First-principles data

Compound; Space group; Functional; Remark; Result; experimental value
TiTaRu2; P4/mmm; GGA-PBEsol; -; volume 15 Å³ per atom; -
Cs3ZnCl5; I4/mcm; GGA-PBEsol; -; volume 33 Å³ per atom; volume 34.39 Å³/atom (292 K, diffraction)
Zr2WTiO8; Pm; LDA+U; doubtful; N(E) within ~0.4 eV of EF 0.422 states/eV per atom; -
InGaO3; P63/mmc; GGA-PBE; -; lowest optical phonon frequency at Γ (imaginary shown as negative) 80.99 cm-1; -